First-principles data

MgCu2-type Al2Gd was studied in HSE, where its enthalpy of formation equals -0.57 eV atom⁻¹.

Measurements on AgF (Fm-3m) find a formation enthalpy of -204.4 kJ/mol (NaCl type, 298 K). Within r²SCAN, rock-salt AgF in Fm-3m is found to have an enthalpy of formation of -1.15 eV atom⁻¹.

wurtz-stannite MgCu2SiS4 was studied in PBE0, where its enthalpy of formation equals -0.87 eV atom⁻¹.

orthorhombic HgBa2S5 in Pnma was studied in revTPSS, where its enthalpy of formation equals -1.24 eV atom⁻¹.

monoclinic WCaSr2O6 in P2_1/c was studied in GGA-PBE, where its enthalpy of formation equals -2.81 eV atom⁻¹.

orthorhombic ZnHo2BaO5 in Pnma was studied in HSEsol, where its enthalpy of formation equals -3.12 eV atom⁻¹.

C15 Rh2Lu in Fd-3m was studied in B3LYP, where its enthalpy of formation equals -0.92 eV atom⁻¹.

When NbCo3 (phase not stated) is measured, the formation enthalpy is -14.1 kcal/mol, or -0.153 eV/atom (298 K). Within HSE, NbCo3 in P63mc is found to have an enthalpy of formation of 0.00 eV atom⁻¹.

Within optB88-vdW, OsTe2 in Pa-3 is found to have an enthalpy of formation of -0.04 eV atom⁻¹.

Experimentally, CoLiO2 (R-3m) has a formation enthalpy of -679.6 kJ/mol (powder, 300 K). layered CoLiO2 in R-3m was studied in HSE, where its enthalpy of formation equals -1.71 eV atom⁻¹.

Experimentally, KI (Fm-3m) has a formation enthalpy of -327.9 kJ/mol (298 K). Within vdW-DF-cx, rock-salt KI is found to have an enthalpy of formation of -1.52 eV atom⁻¹.

Within GGA-PBEsol, GdRh2Si2 in I4/mmm is found to have an enthalpy of formation of -1.17 eV atom⁻¹.

C15 V2Ta was studied in rVV10, where its enthalpy of formation equals -0.11 eV atom⁻¹.

Within HSE, rhombohedral Sn2Co3S2 in R-3m is found to have an enthalpy of formation of -0.30 eV atom⁻¹.

Within r²SCAN0, monoclinic Hg3Cs2I8 in Cm is found to have an enthalpy of formation of -0.91 eV atom⁻¹.

tetragonal GaTlTe2 in I4/mcm was studied in HSE06+D3, where its enthalpy of formation equals -0.43 eV atom⁻¹.